First-principles data

Q: What does r2SCAN meta-GGA give for rhombohedral IrCo2AgAl4 (space group R-3m, no. 166) (remark: doubtful: the cells may be in different spin or electronic states, so their differences needn't come from the stated change)?
A: The volume is 13 Å³ per atom.

Q: What does SevenNet-l3i5 (machine-learned potential) give for rhombohedral Ag3Cu2NiBi2 (space group R3m, no. 160)?
A: The volume is 19 Å³ per atom.

Q: What does PET-OMAD-S+D3(BJ) (machine-learned potential) give for triclinic C8H6O4 (space group P-1, no. 2) (P = 4 GPa)?
A: The volume is 8 Å³ per atom.
When C8H6O4 (P-1) at ambient pressure is measured, the volume is 9.85 Å³/atom (298 K, diffraction).

Q: What does DFT (PBEsol) give for trigonal TaTi2SiC4 (space group P3m1, no. 156) (-3% equibiaxial strain in (10-10))?
A: The volume is 12 Å³ per atom.

Task: estimate the GAM result for Ba2RuZnN (space group P4/mmm).
Answer: volume 27 Å³ per atom

Task: estimate the DFT (PBEsol) result for tetragonal Ir2Ni2Cu2AlGa5 (space group I4mm, no. 107) (P = 8 GPa).
Answer: volume 12 Å³ per atom

Q: What does DFT (PBEsol) give for rhombohedral AuZn5Ga4 (space group R-3m, no. 166)?
A: The volume is 16 Å³ per atom.

Q: What does PET-OMat-S (machine-learned potential) give for tetragonal W2CoPtNi2 (space group P4mm, no. 99)?
A: The volume is 13 Å³ per atom.

Task: estimate the HSE06 hybrid DFT result for AuInS2 (space group P42/m) (+0.5% biaxial strain in the (001) plane).
Answer: volume 35 Å³ per atom

Task: estimate the SevenNet-0 (machine-learned potential) result for BaTaO3 (space group Pm-3m).
Answer: volume 14 Å³ per atom

Q: What does DFT (PBEsol) give for hexagonal Zr3PtPdNiSi3 (space group P-62m, no. 189)?
A: The volume is 16 Å³ per atom.

Q: What does r2SCAN meta-GGA give for pyrochlore-type In2Si2O7?
A: The volume is 10 Å³ per atom.
In experiments on In2Si2O7 (C2/m), the volume is 11.89 Å³/atom (300 K, diffraction).